When MoS2 (2H monolayer, P63/mmc) is measured, the ionisation energy is 6.02 eV (monolayer, UPS). Within PBE+D3(BJ), a 2D slab of rhombohedral molybdenum disulfide (thickness of 3 layers) (remark: doubtful) is found to have a VBM depth below vacuum of 5.34 eV.
A (100) slab of lead tin selenide (Pb2SnSe3) (Immm) (t_film = 4.3 Å) was studied in DFT (PBEsol), where its CBM depth below vacuum equals 3.39 eV.
a (100)-oriented intermetallic AgCoAl surface (I4mm) (t_film = 5.8 Å) was studied in RPBE (remark: doubtful: it includes the strain energy of another functional's geometry), where its surface energy γ equals 1.39 J m⁻².
a (110)-oriented Na2BrCl surface (P4/mmm) (t_film = 5.8 Å) was studied in DFT (PBEsol), where its CBM depth below vacuum equals 1.98 eV.
Within DFT (PBE), MoSeTe (P6_3mc) is found to have a conduction-band effective mass of 0.55 m_e.
Within DFT (LDA), a 2D slab of zirconium tin sulfide (ZrSn2S6) (C2/m) (thickness of 2 layers) is found to have a reciprocal of the direction-averaged inverse hole effective mass of 0.310 m_e.
Within DFT (PBE), the (11-20) surface of AlB2-type CaGa2 (P6/mmm) (4.3 Å film) is found to have a mean nearest-neighbour distance of 2.762 Å, an extent of the slab's atomic coordinates along the surface normal of 2.218 Å and a minimum distance between any two atoms of 2.532 Å.
A neutral Si-on-Ge antisite (SiGe) in Si2GeSn (P-4m2) (supercell of 32 atoms) was studied in B3LYP, where its calculated widest gap in the density of states around EF equals 1.084 eV and its calculated electronic gap between occupied and empty levels equals 1.084 eV.
A (11-20)-oriented film of AlBN2 (≈8-Å-thick layer, film plane {110} in the underlying cubic frame, outermost Al exchanged for Sb) was studied in PBEsol0, where its CBM depth below vacuum equals 1.90 eV.
a (0001)-oriented dhcp aluminum surface (t_film = 4.7 Å) was studied in DFT (r2SCAN) (remark: doubtful), where its near-Fermi-level density of states (DOS, window half-width ≈ 0.2 eV) equals 0.453 states/eV per atom.
Within PBE+D3(BJ), Br substituting for S (site 4 of 7) in Sn4S7Se (P1) (1 in 14) is found to have a ΔE_sub of -0.03 eV.
Within DFT (PBE), a (111) slab of Cs2SnI6 (cesium tin(IV) iodide) (Fm-3m) (t_film = 20.0 Å) (remark: doubtful: it includes the strain energy of another functional's geometry) is found to have a surface energy γ of 0.03 J m⁻².